Simulation summary

1. MoSnSe$_{4}$ (No. 187): optB88-vdW (remark: without LO-TO splitting) top zone-centre optical mode 295 cm⁻¹
2. SbInSe2Te (R3m): SevenNet-l3i5+D3(BJ) (machine-learned potential) Hill-averaged shear modulus G$_{H}$ 12.85 GPa, Hill Young's modulus E$_{H}$ 35.30 GPa, elastic modulus C$_{11}$ 64.25 GPa, elastic modulus C$_{12}$ 42.85 GPa, elastic modulus C$_{13}$ 38.06 GPa, elastic modulus C$_{33}$ 54.07 GPa
3. Hf2Ti3O10 (R-3m): r2SCAN+rVV10 (remark: doubtful: it includes the strain energy of another functional's geometry) E$_{f}$ -3.5 eV atom⁻¹
4. PtCo$_{5}$Fe$_{4}$ (No. 65), +1% [001] uniaxial strain, lateral dimensions fixed: DFT-LDA total magnetic moment per atom 1.9 μ_B/atom
5. SnPbO$_{2}$, atomically thin sheet, +2% equibiaxial in-plane strain: PBE0@PBE (remark: doubtful) EA 2.7 eV
6. NaCs$_{5}$Se$_{3}$ (No. 189): DFT (PBEsol) (remark: without LO-TO splitting) top zone-centre optical mode 226 cm⁻¹
7. CdPbS$_{2}$ (No. 156): GLLB-SC computed lowest direct bandgap 3.091 eV
8. C (No. 227), uniaxial [001] strain of +3%: PET-MAD-S 1.6 (machine-learned potential) ΔE vs. the undeformed cell 15.39 meV/atom, tension-positive uniaxial stress 29.24 GPa
9. MnNaO$_{2}$ (No. 2): PW91 highest spin moment of any atom 3.490 μ_B [measured: ordered moment 2.92 μB (for Mn, neutron powder diffraction)]
10. Al$_{4}$NiAg$_{2}$Co (No. 107): SevenNet-l3i5 (machine-learned potential) Hill-averaged shear modulus G$_{H}$ 20.87 GPa, Hill Young's modulus E$_{H}$ 59.60 GPa, elastic modulus C$_{11}$ 200.1 GPa, elastic modulus C$_{12}$ 86.92 GPa, elastic modulus C$_{13}$ 129.6 GPa, elastic modulus C$_{33}$ 151.8 GPa
11. AlB3N2P2 (P3m1): rev-vdW-DF2 cell volume per atom 12 Å3/atom
12. tetragonal Sr3ZrIrO7 (I4mm, tetragonal): DFT (PBEsol) cell volume per atom 14 Å3/atom
13. GaWMg$_{14}$ (No. 38): PBE+D3(BJ)-ATM density of states within about 0.4 eV of the Fermi energy 0.542 states/eV per atom
14. AlGa$_{5}$As$_{6}$ (No. 21), (001) plane strained biaxially by -2%: DFT (PBE) cell parameter a 5.648 Å, length of lattice vector b 16.94 Å, unit cell dimension c 5.865 Å, volumetric mass density 4.884 g cm⁻³, mean nearest-neighbour (NN) spacing 2.473 Å, shortest Al–X distance (X in the first shell) 2.466 Å
15. In2GaSb3 (P3m1): RPBE Hill-averaged shear modulus G$_{H}$ 21.12 GPa, Hill Young's modulus E$_{H}$ 52.83 GPa, elastic modulus C$_{11}$ 66.00 GPa, elastic modulus C$_{12}$ 21.06 GPa, elastic modulus C$_{13}$ 17.85 GPa, elastic modulus C$_{33}$ 72.68 GPa
16. Al$_{2}$B$_{2}$N$_{2}$AsP (No. 187), sheared by +1.2% between the [11$\bar{2}$0] and [0001] axes: PBE+D3(BJ) (remark: without LO-TO splitting) top zone-centre optical mode 1011 cm⁻¹
17. rocksalt ZrC (No. 225), +4.5% [001] uniaxial strain, lateral dimensions fixed: PET-MAD-S 1.6 (machine-learned potential) ΔE vs. the undeformed cell 33.15 meV/atom, tension-positive uniaxial stress 16.68 GPa
18. cubic ZrBaO$_{3}$, (111) plane strained biaxially by +2%: DFT (PBEsol) cell volume per atom 15 Å3/atom [measured: unstrained ZrBaO3 (Pm-3m): volume 14.73 Å³/atom (diffraction)]
19. In$_{2}$O$_{2}$BrI (No. 99): MACE-MPA-0+D3(BJ) (machine-learned potential) (remark: without LO-TO splitting) top zone-centre optical mode 522 cm⁻¹
20. Pt$_{2}$Pd$_{4}$Si$_{3}$ (No. 38): DFT (PBE) E$_{f}$ -0.7 eV atom⁻¹
21. InSc$_{2}$B$_{2}$N$_{5}$ (No. 71): r2SCAN meta-GGA cell volume per atom 10 Å3/atom
22. TaMo3 (Pmma): r2SCAN+D3(BJ)-ATM+SOC computed energy gap 0.0 eV
23. rock-salt CsBr (Fm-3m): PBE+D3 (remark: doubtful) hole effective mass (harmonic mean over directions) 1.708 m₀
24. Ge$_{2}$Si (No. 12), P = 4 GPa: Tersoff (force field) lowest Γ-point phonon frequency excluding acoustic modes (imaginary reported as negative) 142.6 cm⁻¹
25. ordered Sn$_{0.125}$Ge$_{0.875}$ (No. 215), lattice parameters set to SnSi$_{7}$ values: DFT (PBE) Hill-averaged shear modulus G$_{H}$ 43.18 GPa, Hill Young's modulus E$_{H}$ 113.4 GPa, elastic modulus C$_{11}$ 142.2 GPa, elastic modulus C$_{12}$ 80.35 GPa, elastic modulus C$_{44}$ 54.00 GPa, ν (Hill average) 0.313
26. Ba3MgNb2O9 (P-3m1), -2.4% uniaxial strain along [0001]: PBE0@PBE computed lowest direct bandgap 5.489 eV
27. SnZnAc$_{2}$ (No. 225), (001) plane strained biaxially by +1%: MACE-MPA-0 (machine-learned potential) (remark: without LO-TO splitting) top zone-centre optical mode 101 cm⁻¹
28. ZrGe$_{2}$O$_{6}$ (No. 21), lattice parameters set to TiGe$_{2}$O$_{6}$ values: DFT (PBE) (remark: doubtful) mean nearest-neighbour (NN) spacing 1.760 Å
29. ordered Sn$_{0.0625}$Ge$_{0.0625}$Si$_{0.875}$ (No. 111), (001) plane strained biaxially by +1.6%: PET-OMat-S (machine-learned potential) ΔE vs. the undeformed cell 4.854 meV/atom, mean biaxial stress (tension positive) 2.228 GPa
30. WZrN$_{2}$ (No. 187): MACE-MPA-0 (machine-learned potential) cell volume per atom 11 Å3/atom
31. V$_{2}$O$_{5}$ (No. 139), lattice parameters set to Ta$_{2}$O$_{5}$ values: DFT-LDA density of states within about 0.2 eV of the Fermi energy 0.405 states/eV per atom
32. Sn$_{2}$ZrBa$_{3}$O$_{9}$ (No. 164): r2SCAN meta-GGA electron effective mass m* 0.35 m₀